r2SCAN run on HfRhSi (Pnma) finished: bulk modulus = 203 GPa
r2SCAN+rVV10 run on Nb5Se8 (C2/m) finished: bulk modulus = 62 GPa
r2SCAN run on Sc2TeO6 (P42/mnm) finished: bulk modulus = 189 GPa
r2SCAN+rVV10 run on Ca4CuGa3 (Amm2) finished: bulk modulus = 39 GPa
r2SCAN+rVV10 run on Ba3In2P4 (C2/c) finished: bulk modulus = 46 GPa
r2SCAN run on hexagonal Fe3Sn finished: bulk modulus = 117 GPa
r2SCAN run on TiNbSbO6 (P-1) finished: bulk modulus = 114 GPa
r2SCAN run on inverse perovskite Nd3SnN finished: bulk modulus = 85 GPa
r2SCAN+U run on CaFe3Ti4O12 (Im-3) finished: bulk modulus = 217 GPa
r2SCAN+rVV10 run on ZnAuB4C16N16 (C2/m) finished: bulk modulus = 19 GPa
LDA run on Nb3AlC2 (P63/mmc) finished: bulk modulus = 223 GPa
PBEsol run on HfAu (P4/nmm) finished: bulk modulus = 157 GPa
r2SCAN+rVV10 run on TaRhP (Pnma) finished: bulk modulus = 266 GPa
r2SCAN+rVV10 run on CsCl-type ScIr finished: bulk modulus = 187 GPa
r2SCAN run on Co11Ga24P (I4/mmm) finished: bulk modulus = 127 GPa
r2SCAN run on Zn3N4Te (Pmn21) finished: bulk modulus = 150 GPa
r2SCAN run on MgHgTe2 (R3m) finished: bulk modulus = 39 GPa
r2SCAN run on Ni3Pt2 (P-1) finished: bulk modulus = 220 GPa
r2SCAN+U run on MgNi4O8 (R-3m) finished: bulk modulus = 127 GPa
r2SCAN+rVV10 run on rhombohedral KNbO3 (R3m) finished: bulk modulus = 136 GPa [lab value: KNbO3 (perovskite, Amm2): bulk modulus = 138 GPa]
r2SCAN+rVV10 run on Gd3CuO6 (Ia-3) finished: bulk modulus = 134 GPa
r2SCAN run on Sr3Ir2O7 (P2/c) finished: bulk modulus = 153 GPa [lab value: Sr3Ir2O7 (I4/mmm): bulk modulus = 157 GPa (298 K, synchrotron powder XRD in diamond anvil cell)]
r2SCAN run on Ag2CdSiO4 (Pc) finished: bulk modulus = 84 GPa
r2SCAN run on LiNiCoS4 (Imma), no spin finished: bulk modulus = 85 GPa